Calculated properties

r2SCAN+D4 gives monoclinic Nb<sub>2</sub>O<sub>4</sub>(TeO<sub>3</sub>) (space group No. 5) a net spin moment of 0.00 μ_B/atom. rev-vdW-DF2 predicts that trigonal PbTeI<sub>6</sub> (space group No. 149) has a net spin moment of 0.00 μ_B/atom. vdW-DF3-opt2 gives 6R-PbI<sub>2</sub> a net spin moment of 0.00 μ_B/atom. DFT (r2SCAN) gives Th2Zr3Si4 (space group P21/c) a net spin moment of 0.00 μ_B/atom. r2SCAN+rVV10 predicts that orthorhombic Re<sub>2</sub>Se<sub>3</sub>S (space group No. 44) has a net spin moment of 0.00 μ_B/atom. DFT (r2SCAN) gives CaPbO2 (space group C2/c) a net spin moment of 0.00 μ_B/atom. r2SCAN+rVV10 gives CsCuCdS2 (space group I-4m2) a net spin moment of 0.00 μ_B/atom. DFT (r2SCAN) predicts that tetragonal Li<sub>2</sub>LaTa<sub>2</sub>O<sub>7</sub> (space group No. 139) has a net spin moment of 0.00 μ_B/atom. r2SCAN+rVV10 gives tetragonal BaLaCrS<sub>4</sub> (space group No. 107) a net spin moment of 0.00 μ_B/atom. r2SCAN+rVV10 gives CeCl2F6 (space group #121) a net spin moment of 0.00 μ_B/atom. DFT (r2SCAN) gives tetragonal SrPt<sub>2</sub>Ge<sub>2</sub> (space group No. 129) a net spin moment of 0.00 μ_B/atom. DFT (r2SCAN) gives orthorhombic Cu<sub>2</sub>HgSiSe<sub>4</sub> (space group No. 31) a net spin moment of 0.00 μ_B/atom. DFT (r2SCAN) gives trigonal TlP<sub>2</sub>N<sub>3</sub>F<sub>2</sub> (space group No. 150) a net spin moment of 0.00 μ_B/atom. r2SCAN+rVV10 predicts that Lu4ReTe2 (space group I4/mcm) has a net spin moment of 0.00 μ_B/atom. DFT (r2SCAN) predicts that NbTc2Ge (space group Fm-3m) has a net spin moment of 0.00 μ_B/atom. DFT (r2SCAN) predicts that tetragonal KTaO<sub>2</sub>Cl<sub>2</sub> (space group No. 123) has a net spin moment of 0.00 μ_B/atom. DFT-PBE predicts that L12 FeNi3 (space group Pm-3m) has a net spin moment of 1.21 μ_B/atom. As measured, FeNi3 (Pm-3m) has a saturation moment per atom of 1.183 μB (magnetic induction). DFT (r2SCAN) gives tetragonal BaMg<sub>2</sub>Ge<sub>2</sub> (space group No. 139) a net spin moment of 0.00 μ_B/atom. DFT (r2SCAN) gives trigonal Li<sub>5</sub>Pd<sub>4</sub> (space group No. 164) a net spin moment of 0.00 μ_B/atom. DFT (r2SCAN) gives hexagonal RbSnAs (space group No. 186) a net spin moment of 0.00 μ_B/atom. hybrid DFT (HSE06) predicts that K2NaP (space group Cmcm) has a net spin moment of 0.00 μ_B/atom. r2SCAN+rVV10 predicts that orthorhombic CsSrBr<sub>3</sub> (space group No. 62) has a net spin moment of 0.00 μ_B/atom. r2SCAN+rVV10 predicts that Y5Ru2 (space group C2/c) has a net spin moment of 0.00 μ_B/atom. DFT-PBEsol predicts that tetragonal SrCa<sub>3</sub>Pd (space group No. 123) has a net spin moment of 0.00 μ_B/atom.